Computed values

Sr2CoMoO6 [No. 12]; r2SCAN+U (remark: without LO-TO splitting); highest phonon wavenumber at q = 0 (without LO–TO splitting) 804 cm^-1
monazite-type thorium silicate; r2SCAN (remark: without LO-TO splitting); highest phonon wavenumber at q = 0 (without LO–TO splitting) 989 cm^-1
NiPS3 (nickel phosphorus trisulfide) [No. 148]; r2SCAN+rVV10 (remark: without LO-TO splitting); highest phonon wavenumber at q = 0 (without LO–TO splitting) 572 cm^-1 [experiment: NiPS3 (monoclinic layered, C2/m): highest zone-centre phonon = 588 cm⁻¹ (Raman spectroscopy)]
BeBr2 [Ibam]; r2SCAN+rVV10 (remark: without LO-TO splitting); highest phonon wavenumber at q = 0 (without LO–TO splitting) 596 cm^-1 [experiment: highest zone-centre phonon = 585 cm⁻¹ (powder, Raman spectroscopy)]
B4 magnesium selenide; r2SCAN+rVV10 (remark: without LO-TO splitting); highest phonon wavenumber at q = 0 (without LO–TO splitting) 300 cm^-1
Mg2NbN3 [C2/c]; r2SCAN (remark: without LO-TO splitting); highest phonon wavenumber at q = 0 (without LO–TO splitting) 795 cm^-1
Ba3Ta2O8 [No. 166]; r2SCAN (remark: has imaginary modes; without LO-TO splitting); highest phonon wavenumber at q = 0 (without LO–TO splitting) 879 cm^-1
VOBr [Pmmn]; r2SCAN+U+rVV10 (remark: without LO-TO splitting); highest phonon wavenumber at q = 0 (without LO–TO splitting) 595 cm^-1
Bi3SbS6 [No. 11]; r2SCAN+rVV10 (remark: without LO-TO splitting); highest phonon wavenumber at q = 0 (without LO–TO splitting) 304 cm^-1
AgBS2 [No. 122]; r2SCAN (remark: without LO-TO splitting); highest phonon wavenumber at q = 0 (without LO–TO splitting) 647 cm^-1
PbZrO3 (PZO) [No. 32]; r2SCAN (remark: without LO-TO splitting); highest phonon wavenumber at q = 0 (without LO–TO splitting) 769 cm^-1
RhRuF6 [No. 148]; r2SCAN (remark: without LO-TO splitting); highest phonon wavenumber at q = 0 (without LO–TO splitting) 547 cm^-1